DFT results

When a freestanding sheet of SnSSe (+6% equibiaxial in-plane strain) is calculated with PBE+D3, the calculated smallest direct gap is 1.323 eV.

When tetragonal NaLaSn2O6 in #123 (12 GPa) is calculated with PET-OMAD-S (machine-learned potential), the shear modulus (Hill average) is 94.53 GPa, the Young's modulus (Hill average) is 246.1 GPa, the elastic constant C11 is 407.4 GPa, the elastic constant C12 is 101.2 GPa, the elastic constant C13 is 113.3 GPa and the elastic constant C33 is 391.2 GPa.

When beta-germanium nitride (under biaxial strain of -2.4% in the (0001) plane) is calculated with PET-OMAD-S (machine-learned potential), the volume is 11.9 Å³/atom.

We ran DFT-r2SCAN on Cs2ZrBr3I3 in R3m (+3% biaxial strain in the (0001) plane) and found that its strain normal to the (0001) plane is -1.655 %.

When trigonal GaAl2As2Bi in #156 is calculated with DFT-PBEsol, the lowest optical phonon at the zone centre (negative if imaginary) is 37.33 cm⁻¹.

We ran DFT-r2SCAN on hexagonal KSrCO3F in #187 (uniaxial strain ∥ [0001]: -0.75%) and found that its volume is 16.0 Å³/atom. In experiments on unstrained KSrCO3F (P-6m2), the volume is 16.07 Å³/atom (293 K, diffraction).

When Ti in R-3m is calculated with CHGNet 0.3.0 (machine-learned potential), the volume is 17.5 Å³/atom. In the lab, Ti (P63/mmc) shows a volume of 17.64 Å³/atom (diffraction).

When cubic ordered In0.75Ga0.25P in #215 (+2.4% biaxial (111) strain at constant perpendicular cell length) is calculated with SevenNet-l3i5 (machine-learned potential), the energy relative to the unstrained cell is 13.31 meV/atom and the mean in-plane stress, positive in tension is 3.405 GPa.

We ran PW91 on InBP2 in R3m (remark: doubtful) and found that its density of states within about 0.2 eV of the Fermi level is 0.061 states/eV per atom.

We ran DFT-r2SCAN on rhombohedral Ag6AsPS6 in #146 (+2.4% [0001] uniaxial strain, lateral dimensions fixed) and found that its hole mass (harmonic mean over directions) is 0.599 m_e.

When monoclinic TaNbO5 in #6 (under biaxial strain of +0.8% in the (001) plane) is calculated with DFT-PBEsol (remark: doubtful), the hole mass (harmonic mean over directions) is 2.202 m_e.

We ran LAK on GeSi2 in Imm2 and found that its energy of formation is 0.02 eV/atom.

We ran DFT-HSE06 on monoclinic titanium orthosilicate in #3 and found that its calculated smallest direct gap is 5.783 eV.

When B2 TaRu in #221 is calculated with DFT-PBEsol (remark: doubtful: the cell is unstable against strain in DFT), the elastic constant C11 is 141.0 GPa, the elastic constant C12 is 336.5 GPa and the elastic constant C44 is 91.70 GPa.

We ran DFT (LDA) on orthorhombic ZrNiSi2 in #31 (under biaxial strain of +1% in the (001) plane) and found that its calculated band gap is 0.00 eV.

When tetragonal Pb4AlRuTa2O12 in #139 is calculated with DFT-r2SCAN, the net moment is 0.05 μB/atom.

We ran DFT-PBEsol on a sheet of Bi2SeTe2 (remark: doubtful) and found that its electron affinity is 4.85 eV.

We ran PET-OMAD-S (machine-learned potential) on α-silicon nitride (under biaxial strain of -1.5% in the (0001) plane) and found that its energy relative to the unstrained cell is 6.721 meV/atom and its mean in-plane stress, positive in tension is -6.931 GPa.

We ran DFT-PBEsol on B1 indium nitride and found that its volume is 12.8 Å³/atom. Experiment gives InN (P63mc) a volume of 15.39 Å³/atom (diffraction).

When Sr2ZnWO6 in P21/c (+1.5% uniaxial strain along [010], other dimensions held) is calculated with DFT-PBEsol (remark: doubtful), the hole mass (harmonic mean over directions) is 0.892 m_e.

When trigonal ordered Ta0.5Nb0.5N in #156 is calculated with PET-MAD-S 1.6 (machine-learned potential) (remark: without LO-TO splitting), the top optical phonon is 700 cm-1.

When Si3Sn in Cm (on the lattice of Ga3Sn) is calculated with DFT-PBE, the density of states within about 0.2 eV of the Fermi level is 0.508 states/eV per atom.

When chalcopyrite CuGaTe2 in I-42d is calculated with PET-OMAD-S (machine-learned potential), the bulk modulus is 53 GPa. As measured, CuGaTe2 (I-42d) has a bulk modulus of 51.5 GPa (from speeds of sound).

When tetragonal BaSrHf2O6 in #123 (+1.2% shear, axes [110] and [001]) is calculated with rev-vdW-DF2, the calculated band gap is 3.61 eV.